Computed values

Calculations on WHfN in #129 with BEEF-vdW (remark: without LO-TO splitting) yield a top zone-centre optical mode of 568 cm^-1.

With PET-OMAD-S+D3(BJ) (machine-learned potential), we obtain for Ga5P2AsSb2 in I-4m2 (remark: without LO-TO splitting) a top zone-centre optical mode of 347 cm^-1.

With GGA-PBEsol, we obtain for Cs2SiF6 in #225 (remark: without LO-TO splitting) a top zone-centre optical mode of 703 cm^-1. Experiment gives it a highest zone-centre phonon of 723 cm⁻¹ (powder, infrared absorption in Nujol mull).

Calculations on C10H10Cl4N2Pt in #12 (at 2 GPa) with HSE06+D3(BJ) (remark: without LO-TO splitting) yield a top zone-centre optical mode of 3296 cm^-1.

With rev-vdW-DF2, we obtain for Sc2S2Se in #166 (remark: without LO-TO splitting) a top zone-centre optical mode of 345 cm^-1.

Calculations on Tl2La4O in #139 with HSE06 (remark: without LO-TO splitting) yield a top zone-centre optical mode of 337 cm^-1.

Calculations on Ga2AgBa in #63 with GGA-PBEsol (remark: without LO-TO splitting) yield a top zone-centre optical mode of 184 cm^-1.

With SevenNet-0 (machine-learned potential), we obtain for TiSiO4 in P21 (remark: without LO-TO splitting) a top zone-centre optical mode of 1176 cm^-1.

With rVV10, we obtain for Mo2HfSe8 in #164 (remark: without LO-TO splitting) a top zone-centre optical mode of 349 cm^-1.

With PET-OMat-S (machine-learned potential), we obtain for LaAu4Zn3 in P4/mmm (remark: without LO-TO splitting) a top zone-centre optical mode of 210 cm^-1.

Calculations on AlMoNb2 in #225 with SOGGA11 (remark: without LO-TO splitting) yield a top zone-centre optical mode of 300 cm^-1.

Calculations on AlHg7 in #225 with PET-OMat-S (machine-learned potential) (remark: without LO-TO splitting) yield a top zone-centre optical mode of 73 cm^-1.

Calculations on Sn2BiNaO6 in #12 with MACE-MPA-0 (machine-learned potential) (remark: without LO-TO splitting) yield a top zone-centre optical mode of 689 cm^-1.

With EAM (force field), we obtain for Cu6Co in #148 (remark: without LO-TO splitting) a top zone-centre optical mode of 262 cm^-1.

With PET-OMat-S (machine-learned potential), we obtain for Co2Ni13 in #12 (remark: without LO-TO splitting) a top zone-centre optical mode of 281 cm^-1.

With LDA, we obtain for TaCs3Se4 in #121 (remark: without LO-TO splitting) a top zone-centre optical mode of 286 cm^-1.